Calculated properties

Formula & Symmetry & System & Functional & Remark & Result & experimental value \\
\hline
rhombohedral BiI3 & - & two-dimensional structure, 4-layer stack & r2SCAN+rVV10 & - & VBM depth below vacuum 6.62 eV & BiI3 (R-3): ionisation energy 6 eV (film, ultraviolet photoelectron spectroscopy) \\
rhombohedral Ga2CO & #160 & - & PBEsol & without LO-TO splitting & highest Γ-point phonon frequency 666 cm^-1 & - \\
PtAu & - & (110) thin film, ~12 Å thick ({100} of the parent cubic lattice), outermost Au replaced by Ag & PBE & - & E_vac − E_F 5.02 eV & - \\
In2PSb & P3m1 & neutral Sb-on-P antisite, 36-atom cell & HSE06 & - & computed E_LUMO − E_HOMO 0.199 eV & - \\
orthorhombic Ca2Pd2Ge & #43 & (1 0 0) surface plane, 9.9 Å slab & PBE & - & D(E) averaged from about 0.2 eV below to about 0.2 eV above E_F 0.649 states/eV per atom & - \\
tetragonal Ba3SrAl2Nb2O12 & #107 & - & rSCAN & doubtful: it includes the strain energy of another functional's geometry & ΔE_f -3.24 eV/atom & - \\
ScYN2 & - & (11-20) thin film, approximately 8 Å thick, with Al on the outermost Sc sites & HSE06 & - & computed band gap E_g 2.32 eV & - \\
tetragonal ThOS & #129 & (1 0 0) surface plane, 3.9 Å slab & HSE06 & - & CBM depth below vacuum 2.74 eV & - \\
hexagonal Be2Mn & #194 & (10-10) surface plane, 10.7 Å slab & PBE & doubtful & E_vac − E_F 4.58 eV & - \\
monoclinic InGaN2 & #8 & (0 1 0) surface plane, 8.4 Å slab & RPBE & - & computed band gap E_g 0.86 eV & In0.5Ga0.5N (alloy, wurtzite, P63mc): band gap 1.75 eV (film, 295 K, optical absorption) \\
orthorhombic Cs2PbSnICl5 & #47 & - & PBEsol & doubtful: it includes the strain energy of another functional's geometry & ΔE_f -1.41 eV/atom & - \\
Ir & - & (0 0 1) surface plane, 3.8 Å slab & PBEsol & - & surface formation energy 3.29 J/m^2 & - \\